Simulation summary

crystal & symmetry & case & theory & remark & result & experimental value \\
\hline
Ba3SeO6 & R-3 & - & SCAN+rVV10 & - & average electron effective mass 0.60 m₀ & - \\
orthorhombic TlPbI3 & Cmcm & +3.6% (001) biaxial strain & DFT-PBEsol & - & hole conductivity effective mass (directional harmonic mean) 0.749 m₀; energy difference ΔE with respect to the unstrained lattice 9.252 meV per atom; average in-plane stress (σ_xx + σ_yy)/2 (tensile > 0) 0.983 GPa & - \\
tetragonal ordered Ga0.2Al0.8N & I4/m & -4.5% axial strain in the [100] direction & PET-MAD-S 1.6 (machine-learned potential) & - & energy difference ΔE with respect to the unstrained lattice 21.71 meV per atom; uniaxial tensile stress (negative in compression) -19.50 GPa & - \\
Cd3Zn2Te5 & Cm & +0.8% biaxial strain in the (100) plane & PET-OMAD-S (machine-learned potential) & - & energy difference ΔE with respect to the unstrained lattice 0.905 meV per atom; average in-plane stress (σ_xx + σ_yy)/2 (tensile > 0) 0.559 GPa & - \\
orthorhombic Sr2Fe3O3S2 & Pbam & - & DFT (r2SCAN) & - & magnetization M 1.16 μB/atom & - \\
orthorhombic BaMn2NP & Cmcm & under 2.5 GPa & DFT-PBEsol & not the ground state & DOS within ~0.2 eV of E_F 0.755 states/eV per atom; spin polarization near the Fermi level -25.34 %; maximum local spin moment 1.191 μB & - \\
tetragonal Ta2Co & I4/mcm & +1.6% strain along [001], no Poisson relaxation & PET-OMAD-S (machine-learned potential) & - & energy difference ΔE with respect to the unstrained lattice 3.477 meV per atom; uniaxial tensile stress (negative in compression) 4.593 GPa & - \\
monteponite (CdO) & - & -0.8% (001) biaxial strain & DFT (LDA) & - & mean atomic volume 12.4 Å³/atom & unstrained CdO (Fm-3m): volume = 12.95 Å³/atom (diffraction) \\
triclinic C10H14FeN4O12 & P-1 & under 8 GPa & B1WC & - & calculated E_gap 1.42 eV & - \\
tetragonal ScTaN2O & P4mm & under 10 GPa & WC & doubtful & hole conductivity effective mass (directional harmonic mean) 0.463 m₀ & - \\
orthorhombic Zr2CoNi3Ge3 & Amm2 & +1% (001) biaxial strain & OFR2 & - & DOS within ~0.2 eV of E_F 0.693 states/eV per atom & - \\
LaFeGe3 & I4mm & - & r2SCAN+rVV10 & - & DOS within ~0.2 eV of E_F 0.474 states/eV per atom & - \\